{"compound": "Co5Cu", "space_group": "#164", "system": "+0.8% biaxial strain in the (0001) plane", "method": "MACE-MPA-0 (machine-learned potential)", "average volume per atom [A^3/atom]": 11.2}
{"compound": "TaNbCN", "space_group": "P3m1", "method": "PET-OMAD-S (machine-learned potential)", "average volume per atom [A^3/atom]": 11.0}
{"compound": "hcp Ru", "space_group": "#194", "observed": "volume 13.55 Å³/atom (diffraction)", "method": "GFN1-xTB (tight binding)", "average volume per atom [A^3/atom]": 14.1}
{"compound": "cubic CsPbF3", "space_group": "#221", "system": "-1% uniaxial strain along [111]", "observed": "unstrained CsPbF3 (Pm-3m): volume 21.77 Å³/atom (diffraction)", "method": "PBE", "average volume per atom [A^3/atom]": 23.1}
{"compound": "Cd2ZnTe3", "space_group": "Imm2", "system": "+0.75% uniaxial strain along [001]", "method": "r²SCAN", "average volume per atom [A^3/atom]": 32.9}
{"compound": "LiTlCr4O9", "space_group": "#12", "method": "PBE+U", "average volume per atom [A^3/atom]": 13.0}
{"compound": "GeSi3C4", "space_group": "#25", "system": "at 1 GPa", "method": "rev-vdW-DF2", "average volume per atom [A^3/atom]": 11.3}
{"compound": "Ta2CO", "space_group": "P-6m2", "method": "PBEsol", "average volume per atom [A^3/atom]": 11.1}
{"compound": "AlSb", "space_group": "#63", "observed": "AlSb (F-43m): volume 28.86 Å³/atom (diffraction)", "method": "r²SCAN", "average volume per atom [A^3/atom]": 25.0}
{"compound": "TaZr2N3", "space_group": "#139", "system": "+1.5% uniaxial strain along [100]", "method": "PET-MAD-S 1.6 (machine-learned potential)", "average volume per atom [A^3/atom]": 11.7}
{"compound": "Zn2Cd2SeTe3", "space_group": "#160", "method": "Stillinger-Weber (force field)", "average volume per atom [A^3/atom]": 29.6}
{"compound": "ZrTiN2", "space_group": "#12", "system": "R-3m order", "method": "r²SCAN", "average volume per atom [A^3/atom]": 10.8}